hexagonal Pd₂Ni₃In₃ (No. 189) | r²SCAN | V/N 16 A^3/atom
trigonal TiMoTaC₃ (No. 156), 12 GPa | HSE | V/N 10 A^3/atom
anorpiment (As2S3) (P-1), at 1 GPa | PBEsol+D3(BJ) (remark: doubtful: it relaxed to a cell whose proportions differ from the given one's by over 8%) | V/N 21 A^3/atom; vs lab value: As2S3 (P-1) at ambient pressure: volume 24.42 Å³/atom (diffraction)
tetragonal V₃Te (No. 121) | r²SCAN+D3(BJ)-ATM | V/N 15 A^3/atom
tetragonal Zr₄MoGa₃ (No. 140) | PET-OMat-S (machine-learned potential) | V/N 19 A^3/atom
hexagonal TiZnAl (No. 194), +1% [1-100] uniaxial strain | GGA-PBEsol | V/N 15 A^3/atom
orthorhombic Y₇Ir₂Te₂ (No. 44), under biaxial strain of +1.5% in the (010) plane | PET-OMAD-S (machine-learned potential) | V/N 26 A^3/atom
triclinic C₉H₄Cl₃IO (No. 2) | r²SCAN+D3(BJ)-ATM | V/N 15 A^3/atom; vs lab value: volume 15.76 Å³/atom (296 K, diffraction)
orthorhombic Nb₃VO₈ (No. 47) | GGA-PBEsol (remark: doubtful) | V/N 11 A^3/atom
monoclinic HfWO₅ (No. 6), under biaxial strain of -1% in the (001) plane | r²SCAN | V/N 13 A^3/atom
hexagonal Y₃Au₂Ag₃ (No. 189), +3% [11-20] uniaxial strain | SevenNet-l3i5 (machine-learned potential) | V/N 23 A^3/atom
cubic TiPt₄Cu (No. 216) | MACE-MPA-0 (machine-learned potential) | V/N 16 A^3/atom
orthorhombic TiTaRe₃ (No. 42) | PET-OMat-S (machine-learned potential) | V/N 16 A^3/atom
hexagonal Pd₂BiTe (No. 187), +2.4% [1-100] uniaxial strain | r²SCAN | V/N 22 A^3/atom
tetragonal W₃CoNi₄ (No. 123) | PET-OMat-S (machine-learned potential) | V/N 13 A^3/atom
trigonal Al₃InS₄F₄ (No. 156) | rVV10 | V/N 20 A^3/atom